InAlS₃ (R3c, #161), (0001)-plane biaxial strain: +2% | PBEsol | strain component in the direction normal to (0001): -1.485 %
VCo₄Al₃ (P4/mmm, #123) | PBEsol | volume: 11 Å3/atom
Mo₇Co (Im3̄m, #229) | r2SCAN | volume: 15 Å3/atom
NaTiPO5 (C2/c) | TASK | calculated band gap: 3.9 eV
MoPt₃NiSi₇ (Pmm2, #25) | PBEsol | electronic density of states near the Fermi level (within about 0.4 eV): 0.498 states/eV per atom
PuIn3 (P4/mmm) | LDA (remark: not the ground state) | electronic density of states near the Fermi level (within about 0.4 eV): 2.036 states/eV per atom | highest spin moment of any atom: 5.184 μ_B
YAlSi₂ (P3̄m1, #164) | HISS | volume: 19 Å3/atom
CrPtPd₆ (P4/mmm, #123) | PBEsol | magnetic moment per atom: 0.3 Bohr magnetons per atom
C₆H₁₂Se₂ (P1̄, #2), at 1 gigapascals | HSE06+D3 | calculated minimum vertical band gap: 2.854 eV
CBrN (I4mm, #107) | r2SCAN+D3(BJ) | E_f: 0.4 eV per atom; vs experiment: CBrN (Pmmn): formation enthalpy = 33.58 kcal/mol, or 0.4854 eV/atom (298 K)
LaCuOTe (P4/nmm) | PBEsol (remark: doubtful) | mean high-frequency relative permittivity: 9.349 | long-wavelength index of refraction (isotropic average): 3.058
Mg₃TaAu₄ (P4/mmm, #123) | PBEsol | electronic density of states near the Fermi level (within about 0.2 eV): 0.386 states/eV per atom | Hill-averaged shear modulus GH: 42.72 GPa | aggregate Young's modulus Y (VRH): 114.0 GPa | c11: 151.9 GPa | c12: 90.79 GPa | c13: 103.5 GPa
Ta₅Ga₆ (Cmmm, #65) | r2SCAN | longest Ga–X distance (X = first-shell neighbor): 2.915 Å
bismuth nickelate (BiNiO₃) (Pm3̄m, #221) | OFR2 | calculated band gap: 0.0 eV; vs experiment: BiNiO3 (triclinic distorted perovskite, P-1): band gap = 1.1 eV (powder, soft X-ray emission and absorption)
BeAg₂GeS₄ (I4̄2m, #121) | LDA | calculated minimum vertical band gap: 0.587 eV
Y₃LuS₄Te₂ (P1̄, #2), P1̄ configuration, 36% heteroatomic pairs | r2SCAN | energy relative to the C2 ordering: -0.123 meV/atom
Tl₂GeI₄ (I4/mmm, #139) | HLE17 | directionally averaged hole effective mass (harmonic mean): 0.153 m_0
Mg₂CdZnO₄ (P3m1, #156), (0001)-plane biaxial strain: +2.4% | PET-MAD-S 1.6 (machine-learned potential) | volume: 13 Å3/atom
Cd2Mg6S5Te3 (P3m1) | PET-MAD-S 1.6 (machine-learned potential) | E_f: -1.2 eV per atom
CrWNi₁₀ (Cm, #8) | r2SCAN | electronic density of states near the Fermi level (within about 0.4 eV): 1.153 states/eV per atom | spin polarisation near the Fermi level: -31.86 % | highest spin moment of any atom: 2.127 μ_B
HfPd₂Te₃Se₃ (P3m1, #156) | MACE-MPA-0 (machine-learned potential) | lowest optical-branch frequency at the BZ center (negative for an imaginary mode): 11.17 1/cm
V₄TiC₅ (R3̄m, #166), (0001)-plane biaxial strain: +1% | r2SCAN | volume: 9 Å3/atom
C₆H₁₁NO₂ (P1̄, #2), +1.5% [010] uniaxial strain | rVV10 | energy relative to the unstrained structure: 0.017 meV/atom
AuCuS (Cmcm, #63) | PBEsol | E_f: -0.1 eV per atom
NbFe4Co (F-43m) | PBEsol | cell parameter a: 6.557 Å | mass per unit volume: 8.839 g/cm³ | average nearest-neighbour interatomic distance: 2.447 Å
ZrFeNi₆ (P4/mmm, #123) | PBEsol | polycrystalline transverse sound velocity: 3.183 km s⁻¹ | Debye temperature from elastic constants: 467.5 K
MgB₂Se₄ (I4/m, #87) | PBEsol | Debye temperature from elastic constants: 276.1 K
tetragonal yttrium pyrogermanate | HSE06 | calculated band gap: 5.8 eV
LaCN2Cl (P21/m), -3.6% biaxial strain in the (001) plane, other dimensions held | revTPSS | average electron effective mass: 1.40 m_0
Cd₂HgSSe₂ (P3̄m1, #164) | LDA | electronic density of states near the Fermi level (within about 0.2 eV): 0.368 states/eV per atom
IrCo₂Pt₂ (P4/n, #85), lattice fixed to that of IrCo₂Ni₂ | PBEsol+DMFT | max. long-lived d moment (PM state): 0.437 μ_B | max. d-shell μ_inst: 1.520 μ_B | quasiparticle mass enhancement: 1.458
Ca₄AsSe₂Cl (I4/mmm, #139) | PBEsol | bulk modulus K: 46 GPa